| Compound | Space group | Functional | Compression modulus [GPa] | experiment |
|---|---|---|---|---|
| TiV2Tc3 | P4/mmm | r²SCAN | 251 | - |
| Zr3AlN | Cmcm | r²SCAN | 146 | - |
| LaMgNi4 | F-43m | r²SCAN | 118 | - |
| Ni3Ga2Al | P1 | r²SCAN | 168 | - |
| Y2AgAlO5 | P-6m2 | r²SCAN | 146 | - |
| ZnAl2TiN4 | Pc | r²SCAN | 191 | - |
| CsInSe2 | C2/c | r2SCAN+rVV10 | 24 | - |
| Sr8Ca7CuO16 | P1 | r²SCAN | 95 | - |
| DyPdIn | P-62m | r²SCAN | 96 | - |
| GeIr4Te7 | R3 | r²SCAN | 126 | - |
| Hf2Nb3Al2Si2 | Pnma | r²SCAN | 162 | - |
| Sc3Ti4WN8 | R-3m | r²SCAN | 275 | - |
| 1T-HfTe2 | P-3m1 | r2SCAN+rVV10 | 27 | - |
| Rh4Ga3Sn | P4/mmm | GGA-PBEsol | 198 | - |
| Zr3Ta2Si3C | P63/mcm | r²SCAN | 187 | - |
| Ag2MgSn3Se2S6 | R-3m | r²SCAN | 62 | - |
| marcasite-type RuN2 | - | r²SCAN | 311 | bulk modulus 330 GPa (equation of state) |
| ScMo2N4 | Pnnm | r²SCAN | 228 | - |
| Cu5O4(O2) | P-1 | r2SCAN+U+rVV10 | 146 | - |
| NbPt3 | I4/mmm | r2SCAN+rVV10 | 285 | - |
| Bi2S3 | P2_1/c | r2SCAN+rVV10 | 26 | Bi2S3 (Pnma): bulk modulus 36.6 GPa |
| Ca15Mg6Sb4As2S12 | C2/m | r2SCAN+rVV10 | 55 | - |
| Ni2Fe3RhO8 | C2/m | r2SCAN+U | 203 | - |
| Y7InN7 | P4/mmm | r²SCAN | 128 | - |
| TlAgCd2S4 | P222_1 | r2SCAN+rVV10 | 60 | - |
| Ca2Cu6Pt7AuO24 | P-1 | r²SCAN | 211 | - |
| Y5Al3C4 | P4/mbm | r²SCAN | 108 | - |
| Sc7HfAg4Ga4 | P-43m | r²SCAN | 94 | - |
| CuTaO3 | C2/m | r²SCAN | 62 | - |
| Fe2GaB2 | I41/amd | r²SCAN | 228 | - |
| VIr4Be3 | Pmmn | r²SCAN | 278 | - |
| Tl2ZrO5 | Pnma | r²SCAN | 127 | - |